Computed values

Within GGA-PBE, lithium-intercalated graphite (LiC6) (+3% biaxial strain parallel to (0001)) is found to have a volume of 9.2 Å3/atom.

27R-SiC (R3m) (-1.6% uniaxial deformation along [1-100]) was studied in PET-OMat-S (machine-learned potential), where its volume equals 10.4 Å3/atom. When unstrained SiC (27-layer polytype, R3m) is measured, the volume is 10.34 Å³/atom (diffraction).